Computed values

VPd2 [Immm], -2.4% uniaxial strain along [001], other dimensions held / DFT (LDA) / theoretical energy gap: 0.0 eV
ordered TlI<sub>0.5</sub>Cl<sub>0.5</sub> [Amm2], biaxially strained by +0.5% in the (001) plane / hybrid DFT (HSE06) / theoretical energy gap: 2.3 eV
RhPt<sub>5</sub> [P4/mmm] / MS1 / theoretical energy gap: 0.0 eV
InLiCs<sub>2</sub>F<sub>6</sub> [P-3m1] / TASK / theoretical energy gap: 8.4 eV
YLaC<sub>4</sub> [Cmmm] / hybrid DFT (HSE06) / theoretical energy gap: 0.0 eV
Ba<sub>3</sub>SeO<sub>6</sub> [R-3] / DFT-PBEsol / theoretical energy gap: 2.8 eV
AlGaV2O8 [C2/m] / r2SCAN+D3(BJ)-ATM / theoretical energy gap: 3.5 eV
ZnAgSr [P4/nmm], same cell size and shape as SrPtZn / DFT-PBEsol / theoretical energy gap: 0.0 eV
Mg2BeZnS4 [R3m], on the lattice of Mg2BeCdS4 / hybrid DFT (HSE06) / theoretical energy gap: 3.8 eV
Ag2CuSn [P2/m], on the lattice of Ag2CuAl / DFT (LDA) / theoretical energy gap: 0.0 eV
PdNiCa [Imma] / HSEsol / theoretical energy gap: 0.0 eV
WMoZr<sub>2</sub>Ge<sub>4</sub>Si<sub>4</sub> [C222] / DFT-PBEsol / theoretical energy gap: 0.0 eV
Zn<sub>5</sub>SSe<sub>3</sub>Te [R3m] / mTASK / theoretical energy gap: 1.9 eV
MgNa<sub>2</sub>C<sub>2</sub>O<sub>6</sub> [R-3] / DD-RSH-CAM / theoretical energy gap: 9.9 eV
CuCs<sub>2</sub>Fr<sub>2</sub>Br<sub>3</sub> [Cmmm] / DFT-PBEsol / theoretical energy gap: 2.1 eV
PtSn<sub>2</sub>S<sub>4</sub>Se<sub>2</sub> [C2/m], biaxially strained by +1% in the (100) plane / r2SCAN50 / theoretical energy gap: 3.0 eV
ZrGeO<sub>4</sub> [Cmmm], biaxially strained by +3% in the (001) plane / DD-PBE0 / theoretical energy gap: 3.4 eV
Bi<sub>2</sub>Na<sub>2</sub>O<sub>2</sub>SSe [P4mm], [001] axis strained uniaxially by +1.5% / OFR2 / theoretical energy gap: 1.1 eV
GeSe<sub>2</sub> [P4<sub>2</sub>/mnm] / DFT (r2SCAN) / theoretical energy gap: 0.0 eV [measured: GeSe2 (amorphous, glass): optical gap 2.24 eV (approximate)]
MnV<sub>3</sub> [Cmmm] / DFT (r2SCAN) / theoretical energy gap: 0.0 eV
AsP3Te6 [Pm] / rSCAN (remark: doubtful: the cells may differ in a second way, such as a distortion that only some of them made, so their differences needn't come from the stated change) / theoretical energy gap: 0.0 eV
ordered InSe<sub>0.25</sub>S<sub>0.75</sub> [Cm], biaxially strained by -1% in the (100) plane / HSE06+D3(BJ) / theoretical energy gap: 1.7 eV
GaAlPAs [R3m], on the lattice of InAlPAs / N12-SX / theoretical energy gap: 1.6 eV
PtRh<sub>5</sub> [P4/mmm] / DFT (r2SCAN) / theoretical energy gap: 0.0 eV
ordered MgSe<sub>0.2</sub>Te<sub>0.8</sub> [I-4m2], biaxially strained by -3% in the (001) plane / HSEsol / theoretical energy gap: 2.9 eV
CdZn3STe3 [Amm2] / DFT-PBEsol / theoretical energy gap: 0.7 eV
TaRbSI<sub>4</sub> [C2] / DFT-PBEsol / theoretical energy gap: 1.3 eV
SnHf<sub>2</sub>S<sub>2</sub>Se<sub>4</sub> [P3m1], biaxially strained by -3% in the (0001) plane / r2SCAN+D3(BJ) / theoretical energy gap: 0.3 eV
Ga2Al2As3Sb [C2], -2% biaxial strain in the (001) plane / r2SCAN+rVV10 / theoretical energy gap: 1.2 eV
RuCaSr<sub>3</sub>N<sub>4</sub> [P1] / AM05 / theoretical energy gap: 0.0 eV
ordered GaP<sub>0.6</sub>As<sub>0.4</sub> [Imm2], same cell size and shape as In<sub>5</sub>P<sub>3</sub>As<sub>2</sub> / SCAN / theoretical energy gap: 0.0 eV [measured: unstrained GaP0.6As0.4 (alloy, F-43m): band gap 2.1 eV (300 K)]
LiAgGa2S4 [I-42m] / hybrid DFT (HSE06) / theoretical energy gap: 2.6 eV